Compound & Symmetry & Case & Functional & Remark & Result & measured \\
\hline
Sr2NiMoSe6 & Fm-3m & - & PBEsol & - & density 5.770 g/cc; mean distance to the closest neighbouring atom 2.600 Å; lattice parameter along the a axis 9.744 Å; average Se-site bond length (2 nearest neighbors) 2.436 Å & - \\
Mg₂Ni & I4/mcm & at a pressure of 20 GPa & PBE & - & density 4.235 g/cc; mean distance to the closest neighbouring atom 2.492 Å; smallest separation between any nickel atom and another atom 2.483 Å & Mg2Ni (Mg2Ni type, P6222) at ambient pressure: density 3.46 g/cm³ \\
TiMoCo₄ & R3̄m & - & r2SCAN & doubtful & density 8.468 g/cc; mean distance to the closest neighbouring atom 2.476 Å; lattice parameter along the a axis 4.712 Å; c-axis lattice parameter 23.22 Å; average Mo-site bond length (16 nearest neighbors) 2.796 Å & - \\
HfWN & Cmmm & - & PBE & - & density 14.97 g/cc; mean distance to the closest neighbouring atom 2.106 Å; lattice parameter along the a axis 7.014 Å; c-axis lattice parameter 3.097 Å; average W-site bond length (3 nearest neighbors) 2.102 Å & - \\
WAs & I4₁md & - & LDA & - & density 13.57 g/cc; mean distance to the closest neighbouring atom 2.534 Å; lattice parameter along the a axis 3.330 Å; c-axis lattice parameter 11.42 Å; average W-site bond length (6 nearest neighbors) 2.536 Å & - \\
Na2SrSiS4 & I-42m & - & r2SCAN & - & density 2.575 g/cc; mean distance to the closest neighbouring atom 2.391 Å; lattice parameter along the a axis 7.073 Å; c-axis lattice parameter 7.474 Å; average Si-site bond length (4 nearest neighbors) 2.133 Å & Na2SrSiS4 (trigonal, R3c): density 2.638 g/cm³ (calculated from lattice parameters) \\
Sn₂ZnS₃ & P3̄m1 & - & r2SCAN & - & density 5.111 g/cc; mean distance to the closest neighbouring atom 2.746 Å; lattice parameter along the a axis 3.921 Å; c-axis lattice parameter 9.735 Å; average S-site bond length (6 nearest neighbors) 2.790 Å & - \\
SrCoOSe & Cmcm & - & PBEsol & - & density 5.728 g/cc; mean distance to the closest neighbouring atom 2.206 Å; lattice parameter along the a axis 3.832 Å; cell length b 12.63 Å; c-axis lattice parameter 5.787 Å; average Sr-site bond length (10 nearest neighbors) 2.978 Å & - \\
Hf3SnO8 & P-4m2 & - & PBEsol & - & density 9.845 g/cc; mean distance to the closest neighbouring atom 2.045 Å; lattice parameter along the a axis 3.556 Å; c-axis lattice parameter 10.43 Å; average Sn-site bond length (4 nearest neighbors) 2.055 Å & - \\
MgZn₂O₃ & C222 & - & PBE & - & density 4.566 g/cc; mean distance to the closest neighbouring atom 1.991 Å; lattice parameter along the a axis 4.627 Å; cell length b 13.88 Å; c-axis lattice parameter 4.600 Å & - \\
Cs₂LiMnC₆N₆ & Fm3̄m & [110] axis strained uniaxially by -1% & PBE & - & density 2.612 g/cc; mean distance to the closest neighbouring atom 1.616 Å; d_min(N–first shell) 1.177 Å; distance from nitrogen to the furthest atom in its first coordination sphere 1.177 Å; mean transverse normal strain 0.431 % & - \\
MgZnSe₂ & P4̄m2 & - & PBE & - & density 4.070 g/cc; mean distance to the closest neighbouring atom 2.522 Å; lattice parameter along the a axis 4.143 Å; c-axis lattice parameter 5.886 Å; average Se-site bond length (4 nearest neighbors) 2.542 Å & - \\
cadmium indium telluride & Ama2 & - & r2SCAN & - & density 5.541 g/cc; mean distance to the closest neighbouring atom 2.801 Å; lattice parameter along the a axis 9.005 Å; cell length b 8.995 Å; c-axis lattice parameter 12.62 Å & CdIn2Te4 (defect chalcopyrite, I-4): density 5.9 g/cm³ \\
half-Heusler TiPtSn & F4̄3m & biaxially strained by +1.5% in the (001) plane & PBEsol & - & density 10.16 g/cc; mean distance to the closest neighbouring atom 2.678 Å; d_min(Ti–first shell) 2.678 Å; distance from titanium to the furthest atom in its first coordination sphere 2.678 Å; lattice strain perpendicular to the (001) planes -1.572 % & - \\
face-centered cubic cobalt & - & - & PBE & - & density 8.911 g/cc; mean distance to the closest neighbouring atom 2.495 Å; lattice parameter along the a axis 3.528 Å; average Co-site bond length (12 nearest neighbors) 2.495 Å & density 8.8 g/cm³ (fcc, 298 K), a = 3.537 Å \\
ScNbZr2F6 & Amm2 & - & rVV10 & - & density 4.599 g/cc; mean distance to the closest neighbouring atom 2.200 Å; lattice parameter along the a axis 5.632 Å; cell length b 3.157 Å; c-axis lattice parameter 17.64 Å; average Zr-site bond length (2 nearest neighbors) 2.231 Å & - \\
KPb₂ & Fd3̄m & - & r2SCAN & - & density 7.039 g/cc; mean distance to the closest neighbouring atom 3.550 Å; lattice parameter along the a axis 9.495 Å; average Pb-site bond length (6 nearest neighbors) 3.357 Å & - \\
CoPtSi₂ & P4/mmm & - & PBEsol & - & density 10.44 g/cc; mean distance to the closest neighbouring atom 2.470 Å; lattice parameter along the a axis 2.824 Å; average Pt-site bond length (14 nearest neighbors) 2.764 Å & - \\
RuCu & P6̄m2 & - & PBEsol & - & density 10.78 g/cc; mean distance to the closest neighbouring atom 2.606 Å; lattice parameter along the a axis 2.606 Å; c-axis lattice parameter 4.309 Å; average Ru-site bond length (12 nearest neighbors) 2.617 Å & - \\
CsPt2Se3 & R-3m & - & r2SCAN & - & density 7.273 g/cc; mean distance to the closest neighbouring atom 2.656 Å; lattice parameter along the a axis 7.447 Å; c-axis lattice parameter 21.68 Å; average Se-site bond length (3 nearest neighbors) 2.483 Å & - \\
BiGaN₂ & R3̄m & - & PBE & - & density 9.539 g/cc; mean distance to the closest neighbouring atom 2.304 Å; lattice parameter along the a axis 3.336 Å; c-axis lattice parameter 16.62 Å; average Bi-site bond length (6 nearest neighbors) 2.538 Å & - \\
Li₂Ga & P6₃/mmc & - & PBE & - & density 2.869 g/cc; lattice parameter along the a axis 4.536 Å; c-axis lattice parameter 5.433 Å & - \\
Li₄CuInSn₂ & R3̄m & - & PBE & - & density 5.156 g/cc; mean distance to the closest neighbouring atom 2.759 Å; lattice parameter along the a axis 4.650 Å; c-axis lattice parameter 22.89 Å; average Cu-site bond length (8 nearest neighbors) 2.817 Å & - \\
Y₂Al₅GaN₈ & P4/mmm & - & PBEsol & - & density 4.956 g/cc; mean distance to the closest neighbouring atom 2.029 Å; lattice parameter along the a axis 4.472 Å; c-axis lattice parameter 8.284 Å; average Al-site bond length (6 nearest neighbors) 2.172 Å & - \\
elpasolite cesium lithium lanthanum bromide & - & - & PBE & - & density 3.956 g/cc; mean distance to the closest neighbouring atom 3.053 Å; lattice parameter along the a axis 11.44 Å; average Br-site bond length (2 nearest neighbors) 2.859 Å & a = 11.289 Å (cubic elpasolite, X-ray diffraction refinement); Cs2LiLaBr6 (elpasolite, Fm-3m): density 4.2 g/cm³ (single crystal, Ce-doped) \\
chalcopyrite AgInSe2 & I-42d & - & PBEsol & - & density 5.797 g/cc; mean distance to the closest neighbouring atom 2.606 Å; lattice parameter along the a axis 6.060 Å; c-axis lattice parameter 11.88 Å; average Ag-site bond length (4 nearest neighbors) 2.606 Å & density 5.81 g/cm³ (chalcopyrite, X-ray), a = 6.102, c = 11.69 Å (chalcopyrite, 298 K) \\
Gd₂MnAlO₆ & R3̄ & - & PBE & - & density 7.337 g/cc; mean distance to the closest neighbouring atom 1.997 Å; lattice parameter along the a axis 5.454 Å; c-axis lattice parameter 12.98 Å; average Gd-site bond length (3 nearest neighbors) 2.284 Å & - \\
Pb₂MgS₂Se & P3̄m1 & - & PBEsol & - & density 6.773 g/cc; mean distance to the closest neighbouring atom 2.831 Å; lattice parameter along the a axis 4.036 Å; c-axis lattice parameter 10.11 Å; average Mg-site bond length (6 nearest neighbors) 2.693 Å & - \\
Cd₃Sb₂ & Pn3̄m & - & r2SCAN & - & density 6.236 g/cc; mean distance to the closest neighbouring atom 2.928 Å; lattice parameter along the a axis 6.763 Å; average Cd-site bond length (4 nearest neighbors) 2.928 Å & Cd3Sb2 (monoclinic): density 7.07 g/cm³ \\
GeBiTe2 & P2/m & P2/m order with 67% unlike pairs & PBEsol & - & density 7.611 g/cc; mean distance to the closest neighbouring atom 3.090 Å & - \\
B1 zirconium monocarbide & - & biaxially strained by +0.8% in the (110) plane & r2SCAN & - & density 6.471 g/cc; mean distance to the closest neighbouring atom 2.361 Å; d_min(C–first shell) 2.361 Å; distance from carbon to the furthest atom in its first coordination sphere 2.375 Å; lattice strain perpendicular to the (110) planes -0.394 % & unstrained ZrC (Fm-3m): density 6730 kg/m³ \\
Ru2Cu & P4/mmm & - & PBEsol & - & density 9.900 g/cc; mean distance to the closest neighbouring atom 2.453 Å; lattice parameter along the a axis 4.223 Å; c-axis lattice parameter 2.499 Å; average Ru-site bond length (4 nearest neighbors) 2.453 Å & - \\